Nb6RhAu (Pm-3) was studied in r2SCAN, where its total magnetic moment per atom equals 0.00 Bohr magnetons per atom.
Within r2SCAN, the (12-30) surface of Ba3Rh(CN)3 (P63/m) is found to have a surface energy of 0.53 J/m^2.
Within r2SCAN with the coupling to phonons, ZrNbRh6 (#225) is found to have a γ (r2SCAN) of 15.21 mJ/(mol K²).
MgCdGe2P4 (I-4) was studied in a thermal average over PBEsol's bands (fitted to HSE06's, with spin-orbit coupling), where its m*h,cond (HSE06 bands) equals 0.492 m_0.
FeB-type ZrGe was studied in r2SCAN, where its ΔHf equals -0.88 eV atom⁻¹.
scheelite-type HfGeO4 was studied in HSE06, where its mean atomic volume equals 10.3 Å³/atom. Measurements on it find a volume of 10.34 Å³/atom (diffraction).
TbAuSb2 (#129) was studied in r2SCAN, where its mean atomic volume equals 24.2 Å³/atom.
YbMg2Bi2 (#164) was studied in Boltzmann equation in r2SCAN+rVV10 (remark: without scattering by electrons), where its ratio of κL in the most conductive direction to that in the least conductive at room temperature (Boltzmann transport, r²SCAN) equals 1.35, its 300 K lattice thermal conductivity (LTC) in the lowest-κ direction from r2SCAN Boltzmann transport calculations equals 3.86 W/m·K and its average κL at room temperature (BTE, r2SCAN) equals 4.32 W/m·K. When it is measured, the thermal conductivity is 2.62 W/(m K) (polycrystal, 295 K, less the electrons' part, measured total less Wiedemann-Franz electronic part).
Hf3TiN4 (R-3m) was studied in r2SCAN, where its smallest principal plasma frequency ħω_p equals 6.61 eV, its principal plasma energy ratio ħω_p,mid/ħω_p,max equals 1, its α_sol (flat surface) equals 14 %, its visible light transmittance of a film 10 nm thick equals 61 %, its plasmonic FOM (−Re ε/Im ε) at 633 nm equals 5.56 and its R at 633 nm equals 92 %.
Within r2SCAN, a SnSe2(111) slab (#43) is found to have a surface energy of 0.12 J/m^2.
Within the Boltzmann equation for a metal (on r2SCAN's electron-phonon coupling, with PBEsol's spin-orbit correction), Sn5Se6 (C2/m) is found to have an electron MFP at room temperature (r²SCAN, incl. SOC correction if any) of 2.5 nm, a ρph(300 K) from r2SCAN with any SOC correction of 152.45 micro-ohm cm, an electrical resistivity of a square nanowire 8 nm wide at room temperature (r2SCAN, with any SOC correction) of 165.8 micro-ohm cm, a Drude relaxation time at room temperature (r2SCAN, with any spin-orbit correction) of 4.5 fs, a ratio of the resistivity along the least conductive direction to that along the most conductive of 1.48 and a ρel-ph (T = 300 K, lowest-resistivity direction) of 125.32 micro-ohm cm.
Within HSE06, NiGeO3 (#148) is found to have a phonon mean free path at 50% cumulative lattice thermal conductivity at room temperature (BTE, HSE06) of 66.5 nm, a Γ_4ph/Γ_total of heat-carrying modes (300 K, BTE, HSE06) of 3.3 % and a HSE06 isotope effect P = κ_pure/κ_nat − 1 on the lattice thermal conductivity at room temperature of 2.2 %.
Within PBE0, BaBi2O6 (#162) is found to have a ΔHf of -1.34 eV atom⁻¹.
Within r2SCAN+U, CuFeAu2O4 (#10) is found to have a B0 of 164 GPa.
Within r2SCAN, Ag2CdGeS4 (Pmn21) is found to have a crystallographic density Dx of 4.78 g/cm³, an energy relative to competing phases of -10 meV atom⁻¹ and an E_coh of 3.24 eV atom⁻¹. In the lab, it shows a density of 4.8334 g/cm³ (orthorhombic, Pmn2_1, X-ray density).
Within r2SCAN+U, MnSeO3 (#62) is found to have a mean atomic volume of 12.4 Å³/atom. As measured, it has a volume of 12.33 Å³/atom (diffraction).
Ca3TeSe2 (Immm) was studied in an optimally tuned hybrid (PBE-based), where its SR exact-exchange weight from optimal tuning equals 40.0 % and its spatial spread of the Wannier orbital on which the hybrid functional is tuned equals 2.91 Å².
Within r2SCAN, Ca5YO6 (#12) is found to have a shear modulus of 85 GPa and a Young's modulus E of 207 GPa.
Within r2SCAN, a Ba8In8O19(11-1) slab (#8) is found to have a surface energy of 0.98 J/m^2.
Within an optimally tuned hybrid with spin-orbit coupling, ordered Mg0.5Zn0.5S (#33) is found to have a calculated bandgap energy of 5.02 eV.
Within r2SCAN+rVV10, RbCd4P3 (#166) is found to have a mean atomic volume of 24.9 Å³/atom.
a Heusler Co2MnGa(110) slab (#225) was studied in r2SCAN, where its surface energy equals 2.07 J/m^2.
Within r2SCAN, Nb2InB (#194) is found to have a current spin polarisation (positive for majority spin) of 0.00 %, a smallest unscreened plasma frequency for any polarisation direction of 3.00 eV, a largest principal value of the plasma frequency tensor of 3.03 eV, a ρλ of 28.4 10⁻¹⁶ Ω m², a resistivity times electron mean free path along the axis where the product is smallest of 28.1 10⁻¹⁶ Ω m² and a resistivity times electron mean free path along the axis where the product is largest of 29.0 10⁻¹⁶ Ω m².
Within HSE06, YTa7O19 (P-6c2) is found to have a mean atomic volume of 12.3 Å³/atom.
MgNbN2 (#166) was studied in r2SCAN, where its mean atomic volume equals 10.4 Å³/atom.
Within HSE06, Cu2Al2TeS3 (#5) is found to have a calculated minimum vertical gap between the valence and conduction bands of 2.44 eV, a calculated fundamental gap including spin–orbit effects of 2.40 eV, a crystallographic density Dx of 4.06 g/cm³ and an energy relative to competing phases of 43 meV atom⁻¹.
Within Meep, on r2SCAN, hcp Tm (P63/mmc) is found to have a wire-grid polarizer extinction ratio at 365 nm of 25.3 dB and a WGP transmittance at 365 nm of 68 %.
Within r2SCAN, rock-salt ScBi (#225) is found to have a crystallographic density Dx of 7.75 g/cm³, an energy relative to competing phases of 10 meV atom⁻¹ and a density of states at the Fermi energy of 0.15 per eV per atom.
TiCrMn (#38) was studied in r2SCAN, where its total magnetic moment per atom equals 0.00 Bohr magnetons per atom.
NbMn3Ni12 (#123) was studied in r2SCAN (remark: the magnetic order is undecided), where its largest atomic magnetic moment equals 3.64 μ_B, its magnetic polarization J equals 0.00 T, its Fermi-level spin polarization magnitude equals 0.00 % and its FM stabilisation energy against the most favourable competing order equals 0.0 meV per magnetic atom.
Within r2SCAN, Li4VO4F (#9) is found to have a calculated bandgap energy of 4.44 eV.
Within r2SCAN, BiScS3 (#62) is found to have a ΔHf of -1.31 eV atom⁻¹.